{"compound": "In₂AlN₃", "space_group": "Imm2, No. 44", "method": "HSE06 hybrid DFT", "calculated least direct gap [eV]": 1.63, "calculated band gap with spin-orbit coupling [eV]": 1.63}
{"compound": "ordered Bi₂Te₀.₅S₂.₅", "space_group": "P2₁/m, No. 11", "method": "HSE06 hybrid DFT", "calculated least direct gap [eV]": 1.72}
{"compound": "HfSnO₄", "space_group": "Cmmm, No. 65", "method": "HSE06 hybrid DFT", "calculated least direct gap [eV]": 4.12, "calculated band gap with spin-orbit coupling [eV]": 4.12}
{"compound": "In₂Ti₂O₇", "space_group": "Fd3̄m, No. 227", "method": "HSE06 hybrid DFT", "calculated least direct gap [eV]": 2.28}
{"compound": "MgGeO₃", "space_group": "R3c, No. 161", "method": "r2SCAN meta-GGA", "calculated least direct gap [eV]": 3.68, "expt.": "MgGeO3 (Pbca): optical gap 5.68 eV (polycrystal, 295 K, diffuse reflectance)"}
{"compound": "TiTaN₃", "space_group": "Pnma, No. 62", "method": "HSE06 hybrid DFT", "calculated least direct gap [eV]": 0.70, "calculated band gap with spin-orbit coupling [eV]": 0.54, "density [g/cm³]": 9.32, "energy above competing phases [meV/atom]": 210}
{"compound": "CdAsP", "space_group": "I2₁2₁2₁, No. 24", "method": "HSEsol", "calculated least direct gap [eV]": 1.75, "density [g/cm³]": 5.25, "energy above competing phases [meV/atom]": 30}
{"compound": "NaTa₃O₈", "space_group": "Ibam, No. 72", "method": "HSE06 hybrid DFT", "calculated least direct gap [eV]": 4.44}
{"compound": "Ca₅CdO₆", "space_group": "C2/m, No. 12", "method": "HSE06 hybrid DFT", "calculated least direct gap [eV]": 4.91}
{"compound": "chalcopyrite AgGaS2", "space_group": "I-42d", "method": "HSE06 hybrid DFT", "calculated least direct gap [eV]": 2.23, "density [g/cm³]": 4.61, "energy above competing phases [meV/atom]": -91, "expt.": "band gap 2.76 eV (298 K), density 4.72 g/cm³ (chalcopyrite, X-ray)"}
{"compound": "Rb4Mn3F10", "space_group": "I4/mmm", "method": "r2SCAN+U", "calculated least direct gap [eV]": 4.27}
{"compound": "Y₃In₂Ga₃O₁₂ garnet", "method": "HSE06 hybrid DFT", "calculated least direct gap [eV]": 4.57, "density [g/cm³]": 5.99, "energy above competing phases [meV/atom]": -9, "expt.": "Y3In2Ga3O12 (Ia-3d): band gap 4.96 eV (powder, Cr3+-doped phosphor host)"}